First-principles data

crystal & space group & case & theory & cell volume per atom [A^3/atom] & experiment \\
\hline
pyrochlore Bi2O7Os2 & - & (001) in-plane biaxial strain of -0.75% & DFT (r2SCAN) & 12.6 & - \\
TiMoS2Se2 & P3m1 & - & rVV10 & 20.5 & - \\
As5In7P2 & No. 160 & - & PET-OMat-S (machine-learned potential) & 28.7 & - \\
AlNbO4 & No. 30 & (100) in-plane biaxial strain of -2.25% & MACE-MPA-0 (machine-learned potential) & 10.2 & - \\
Mg4ZnO5 & C2/m & - & DFT (PBE) & 9.7 & - \\
ordered In1.5Al0.5O3 & No. 146 & (11-20) in-plane biaxial strain of +1% & DFT (r2SCAN) & 11.7 & - \\
C2TiW & No. 187 & - & DFT (r2SCAN) & 11.9 & - \\
InN4Sr2Ta & No. 12 & - & PET-MAD-S 1.6+D3(BJ) (machine-learned potential) & 13.9 & - \\
ordered CuIn0.5Al0.5O2 & No. 10 & under uniaxial strain of -0.75% in the [010] direction & DFT (PBEsol) & 11.7 & - \\
CeLaSb2Te2 & P4mm & -0.5% uniaxial strain along [100] & PET-OMat-S (machine-learned potential) & 30.5 & - \\
FeIrMn2 & No. 225 & under uniaxial strain of +1% in the [001] direction & SevenNet-l3i5 (machine-learned potential) & 12.8 & - \\
ordered Ta0.25Nb0.75C & No. 25 & (100) in-plane biaxial strain of +2.4% & PET-MAD-S 1.6 (machine-learned potential) & 12.0 & - \\
cubic BaO3Zr & - & relaxed from orthorhombic Amm2 & rigid-ion Morse (force field) & 14.8 & volume 14.73 Å³/atom (diffraction) \\
AgGaTe2 & No. 40 & - & PBE+D3(BJ) & 30.9 & AgGaTe2 (I-42d): volume 29.51 Å³/atom (diffraction) \\
GeSi3O8 & P2/m & - & SevenNet-l3i5 (machine-learned potential) & 8.4 & - \\
GeMgN2 & No. 156 & 12 GPa & DFT (PBEsol) & 11.1 & - \\
ordered Sn0.4Ge0.2Si0.4 & No. 44 & under uniaxial strain of +1.2% in the [100] direction & GFN1-xTB (tight binding) & 26.5 & - \\
Fe3O6Te & No. 146 & - & PET-OMat-S (machine-learned potential) & 11.8 & - \\
rock-salt SrSe & Fm-3m & - & PET-OMat-S (machine-learned potential) & 31.3 & volume 30.23 Å³/atom (diffraction) \\
As2Pt3Zn3 & No. 25 & - & MACE-MPA-0 (machine-learned potential) & 16.0 & - \\
ordered Mg0.5Cd0.25Zn0.25S & No. 8 & - & DFT (PBE) & 23.1 & - \\
rhombohedral GeSe & No. 160 & - & r2SCAN+rVV10 & 22.9 & GeSe (Pnma): volume 22.57 Å³/atom (diffraction) \\
Al2MgO6Zr & No. 155 & 6 GPa & DFT (PBE) & 9.4 & - \\
PbSSnTe & No. 59 & under uniaxial strain of +1.2% in the [001] direction & DFT (PBE) & 30.0 & - \\